Simulation summary

Task: estimate the DFT-r2SCAN result for PbFCl-type CaHCl in P4/nmm.
Answer: magnetic moment per atom 0.00 μB per atom

Task: estimate the DFT-r2SCAN result for full-Heusler LiRh2Si.
Answer: mass per unit volume 8.45 g cm⁻³, cohesive energy 5.16 eV atom⁻¹ and Fermi-level density of states 0.23 per eV per atom

Q: What does r2SCAN+rVV10 give for CdInGaSe4 in I-4?
A: The mass per unit volume is 5.44 g cm⁻³, the energy relative to competing phases is 6 meV/atom and the cohesive energy is 3.26 eV atom⁻¹.

Q: What does DFT-r2SCAN give for Ba2ZrSnO6 in P4/mmm?
A: The smallest principal effective mass of holes is 1.36 mₑ, the mh* along the heaviest direction is 2.58 mₑ, the m*_DOS,h is 5.23 mₑ, the energy separation to the next band at the valence band maximum is 0.00 eV, the minimum VB1–VB2 splitting over states near the VBM is 0.00 eV and the depth of the highest opposite-spin valence state below the valence band maximum is 0.00 eV.

Task: estimate the a fit to the RPA's screening (on r2SCAN's bands) result for 1T-HfS2 in P-3m1.
Answer: inverse screening length 1.30 Å⁻¹

Q: What does DFT-r2SCAN give for Li2HgZrF8 in I-4?
A: The formation energy is -3.18 eV atom⁻¹.

Q: What does Boltzmann equation in r2SCAN give for ordered LiBeAs0.5P0.5 in P4/nmm (temperature: 300)?
A: The BTE-calculated mean phonon thermal conductivity κph at room temperature using the r²SCAN functional is 6.90 W m⁻¹ K⁻¹.

Task: estimate the linear response in PBEsol result for Sc2TaMoC4 in P63/mmc.
Answer: electron-phonon coupling constant λ 0.75

Q: What does DFT-PBEsol give for CaPdAs in I41md?
A: The mass per unit volume is 5.87 g cm⁻³ and the Fermi-level density of states is 0.33 per eV per atom.

Task: estimate the r2SCAN+rVV10 result for BaTiSi3O9 in P-6c2.
Answer: volume 13.3 Å³ per atom
In the lab, it shows a volume of 13.31 Å³/atom (diffraction).

Q: What does DFT-r2SCAN give for ScHfZr2Ni2 in Cmmm?
A: The mass per unit volume is 7.91 g cm⁻³, the cohesive energy is 5.47 eV atom⁻¹ and the Fermi-level density of states is 0.815 per eV per atom.

Task: estimate the DFT-r2SCAN result for MgBe2F6 in C2.
Answer: formation energy -3.52 eV atom⁻¹

Task: estimate the DFT-r2SCAN result for K2Mo4O13 in P6.
Answer: piezoelectric coefficient e33 along the direction of its maximum 2.84 C/m², maximum longitudinal piezoelectric strain coefficient 37.6 pC/N, piezoelectric voltage coefficient g33 along the direction of its maximum 184.9 mV m/N, largest shear piezoelectric strain constant 37.7 pC/N, piezoelectric d coefficient for hydrostatic loading 12.7 pC/N and largest squared coupling factor of the longitudinal thickness mode 45.2 %

Q: What does HSE06, on the structure from r2SCAN give for LiBi(CO3)2 in P21/m?
A: The ion-clamped dielectric constant from the HSE06 hybrid functional is 3.45.

Task: estimate the DFT-r2SCAN result for CsZnSb2 in P21/c.
Answer: wave-like tunneling fraction of the lattice thermal conductivity at room temperature calculated with r2SCAN 22 %, r2SCAN average phonon linewidth-to-frequency ratio at room temperature 3.5 %, κL along the highest-κ direction at room temperature (r2SCAN, BTE) 0.48 W m⁻¹ K⁻¹, r2SCAN BTE mean free path Λ50 at 50% thermal conductivity accumulation at room temperature 5.5 nm, Tr(κL)/3 of the isotopically pure material at room temperature (BTE, r2SCAN functional) 0.39 W m⁻¹ K⁻¹ and relative weight of four-phonon processes in the scattering of heat-conducting phonons at room temperature (r2SCAN Boltzmann transport) 19 %

Task: estimate the phonons alone in PBEsol, at 300 K result for CsCu4SeS2 in P4/mmm.
Answer: 300 K mean free path of conduction electrons 4.9 nm

Task: estimate the HSE06 with spin-orbit coupling result for BaCdSbAs in Imm2.
Answer: HSE06 spin splitting at the conduction band minimum 303 meV, Eg (HSE06+SOC) 0.25 eV, valence-band-edge spin splitting calculated with HSE06 240 meV, offset of the smallest direct gap above the band gap from the HSE06 hybrid functional with spin-orbit interaction 0.01 eV and valley splitting at the valence band maximum (HSE06) 0.000 meV

Q: What does DFT-PBEsol give for LuFe2Si2 in I4/mmm (wavelength: 633, thickness: 10)?
A: The colour coordinate b* is 0.00, the chroma in the L*a*b* color space is 2, the flat-surface absorptance averaged over the solar spectrum is 47 %, the light transmittance τv of a layer of thickness 10 nm under daylight illumination is 34 %, the photon-energy span of the hyperbolic band is 0.00 eV and the reflectance difference between polarizations at 633 nm is 25 points.

Q: What does r2SCAN+rVV10 give for NaCaIBr2 in C2/m?
A: The magnetic moment per atom is 0.00 μB per atom.

Task: estimate the DFT-PBE result for NbSe in P-6m2.
Answer: mass per unit volume 7.94 g cm⁻³, energy relative to competing phases 217 meV/atom, cohesive energy 5.37 eV atom⁻¹ and Fermi-level density of states 0.73 per eV per atom

Q: What does r2SCAN+rVV10 give for NaBi(IO3)4 in Cc?
A: The magnetic moment per atom is 0.00 μB per atom.

Q: What does DFT-r2SCAN give for Cs2ZrSCl4 in P4mm?
A: The calculated energy gap is 2.83 eV.

Task: estimate the r2SCAN+rVV10 result for Ta3Au7Cd6 in P4/mmm (no spin).
Answer: formation energy -0.18 eV atom⁻¹

Task: estimate the DFT-HSE06 result for NaNbO3 in R3c.
Answer: calculated direct band gap 4.29 eV
When NaNbO3 (Pbcm) is measured, the smallest direct gap is 4.45 eV (295 K, spectroscopic ellipsometry).

Q: What does DFT-r2SCAN give for Li2SrMgSb2 in P-3m1?
A: The volume is 24.1 Å³ per atom.

Task: estimate the DFT-r2SCAN result for ordered MnCu2Ga0.5Al0.5 in R-3m.
Answer: magnetic moment per atom 0.96 μB per atom

Q: What does DFT-r2SCAN give for LiBF4 in Cmcm?
A: The volume is 10.3 Å³ per atom.
In the lab, LiBF4 (P3121) shows a volume of 12.67 Å³/atom (200 K, diffraction).

Q: What does DFT-r2SCAN give for LiMg2Pt3Sb3 in P3m1?
A: The mass per unit volume is 9.13 g cm⁻³, the cohesive energy is 4.04 eV atom⁻¹ and the Fermi-level density of states is 0.41 per eV per atom.

Q: What does DFT-PBE give for Sc3SnC in Pm-3m?
A: The mass per unit volume is 4.74 g cm⁻³, the energy relative to competing phases is -199 meV/atom, the cohesive energy is 5.47 eV atom⁻¹ and the Fermi-level density of states is 0.53 per eV per atom.

Task: estimate the r2SCAN+rVV10 result for Cs2SrCl4 in I-42d.
Answer: magnetic moment per atom 0.00 μB per atom

Q: What does r2SCAN+rVV10 give for α-quartz-type AlPO4?
A: The magnetic moment per atom is 0.00 μB per atom.

Q: What does DFT-r2SCAN give for Sm3Ga5HfO14 in P3 (remark: 4f levels left out)?
A: The calculated direct band gap is 4.44 eV.